## LaAg2Al2 (I4/mmm), uniaxial [110] strain of +3%, laterally clamped
r²SCAN results
remark: without LO-TO splitting
highest zone-center phonon: 322 cm-1

## CoPt8 (I4/mmm), at 15 GPa
PBEsol results
remark: without LO-TO splitting
highest zone-center phonon: 210 cm-1

## Ag2CaCl4 (C2/m)
PBEsol results
remark: without LO-TO splitting
highest zone-center phonon: 242 cm-1

## CdI2-type SiS2 (P-3m1), under uniaxial strain of +0.5% in the [11-20] direction
optB88-vdW results
remark: without LO-TO splitting
highest zone-center phonon: 548 cm-1
experiment: unstrained SiS2 (bulk chain structure of edge-sharing tetrahedra, Ibam): highest zone-centre phonon 630 cm⁻¹ (Raman)

## CsTl2I3 (P-3m1)
PET-OMAD-S (machine-learned potential) results
remark: without LO-TO splitting
highest zone-center phonon: 79 cm-1

## SrCuO2 (Cmcm), +1.2% [010]/[001] shear strain
r²SCAN results
remark: without LO-TO splitting
highest zone-center phonon: 578 cm-1
experiment: unstrained SrCuO2 (Cmcm): highest zone-centre phonon 580 cm⁻¹ (single crystal, polarized far-infrared reflectivity fit)

## elpasolite Cs2KCuF6, -1.6% (111) biaxial strain
HSE06 results
remark: without LO-TO splitting
highest zone-center phonon: 499 cm-1

## ZrVBi (I4/mmm)
HSE12s results
remark: without LO-TO splitting
highest zone-center phonon: 263 cm-1

## BaSrCu3O5 (Amm2), (001) biaxial strain, ε∥ = -3%, ε⊥ = 0
MACE-MPA-0 (machine-learned potential) results
remark: without LO-TO splitting
highest zone-center phonon: 566 cm-1

## GeSi5 (C2/m), on the lattice of SnSi5
MACE-MPA-0 (machine-learned potential) results
remark: without LO-TO splitting
highest zone-center phonon: 385 cm-1

## Ni2CuAl3 (P-3m1)
MACE-MPA-0 (machine-learned potential) results
remark: without LO-TO splitting
highest zone-center phonon: 323 cm-1

## Co3Al2Ge (Cmmm)
r²SCAN results
remark: without LO-TO splitting
highest zone-center phonon: 379 cm-1